Simulation summary

monoclinic Zn2Si2P3As (C2) was studied in PET-OMat-S (machine-learned potential), where its volume equals 20.0 Å³/atom. Within DFT (r2SCAN), monoclinic TiPtGe (P21/m) is found to have a theoretical band gap of 0.00 eV. Within PET-OMat-S (machine-learned potential), tetragonal MgIn2SnN4 (I-42m) is found to have a volume of 15.2 Å³/atom. Within MACE-MPA-0 (machine-learned potential), HgPt5Pd2 (I4/mmm) is found to have an elastic constant C44 of 69.34 GPa, a Poisson's ratio (Hill average) of 0.380, a longitudinal speed of sound in a polycrystal of 3.768 km/s, a transverse speed of sound in a polycrystal of 1.657 km/s and an elastic Debye temperature of 220.5 K. MnPd4 (P-1) (-0.5% uniaxial strain along [010]) was studied in DFT (r2SCAN), where its density of states within about 0.4 eV of the Fermi level equals 0.972 states/eV per atom, its largest spin moment on one atom equals 4.185 μB, its energy relative to the unstrained cell equals 0.150 meV/atom and its uniaxial stress, positive in tension equals -0.777 GPa. trigonal BeCd5Te6 (P3m1) (biaxial ε∥ = -2.4%, (11-20) plane) was studied in DFT (PBEsol), where its mean electron mass equals 0.09 m_e. Within PET-OMAD-S (machine-learned potential), monoclinic YAgSe2 (C2/m) is found to have a bulk modulus of 43 GPa. orthorhombic CaIrGaSn (Cmc21) (under an applied pressure of 1 GPa) was studied in SevenNet-0 (machine-learned potential), where its volume equals 20.8 Å³/atom. Within DFT (LDA), SnCd4SSe4 (R3m) is found to have a density of states within about 0.2 eV of the Fermi level of 0.114 states/eV per atom. Within TASK, orthorhombic AgCNS is found to have a theoretical band gap of 3.66 eV. Experimentally, AgCNS (C2/c) has a band gap of 3.4 eV (powder, nanostructure, diffuse reflectance). trigonal HgMn3Se3Te (P3m1) (without spin polarization) was studied in DFT (PBEsol), where its energy relative to the ferromagnetic start equals 756.5 meV per Mn atom. Within DFT (r2SCAN), trigonal VSn2PtS8 (P-3m1) (without spin polarization) is found to have a theoretical band gap of 0.00 eV.